First-principles data

PET-OMat-S (machine-learned potential) predicts that Mn2Co2PtNi3 in C2/m (remark: not the ground state) has a bulk modulus of 211 GPa.

PET-OMat-S (machine-learned potential) predicts that Mn2Fe5Pt in P4mm has a lowest zone-center optical phonon frequency (negative if imaginary) of 76.80 cm⁻¹.

DFT-r2SCAN predicts that La₂PdAgO₆ in R3̄ has a ρ of 7.344 g cm⁻³, an average nearest-neighbor distance of 2.107 angstrom, a cell length a of 5.870 angstrom, a c lattice constant of 13.37 angstrom and an Ag-site bond length averaged over the 6 nearest neighbours of 2.194 angstrom.

DFT-PBEsol predicts that Sb in P6₃/mmc has a volume of 26 Å³/atom. In experiments on Sb (P63/mmc), the volume is 25.11 Å³/atom (diffraction).

PBEsol+SOC gives inverse Heusler Mn₂CoSi in F4̄3m (remark: doubtful) a near-Fermi-level density of states (DOS, window half-width ≈ 0.2 eV) of 0.783 states/eV per atom, a highest spin moment of any atom of 2.617 μB and a largest orbital moment magnitude on any atom of 0.027 μB.

GFN1-xTB (tight binding) gives NbMo3Se7Te in P3m1 (+2% biaxial strain in the (0001) plane, other dimensions held) a calculated electronic band gap of 0.0 eV.

rVV10 predicts that C₂H₅PO₂ in P1 (at 4 GPa) has a ρ of 1.890 g cm⁻³, an average nearest-neighbor distance of 1.272 angstrom and a P-site bond length averaged over the 3 nearest neighbours of 1.404 angstrom.

DFT-HSE06 gives Pd3S in Cmcm (+2% biaxial strain in the (010) plane) a calculated electronic band gap of 0.0 eV.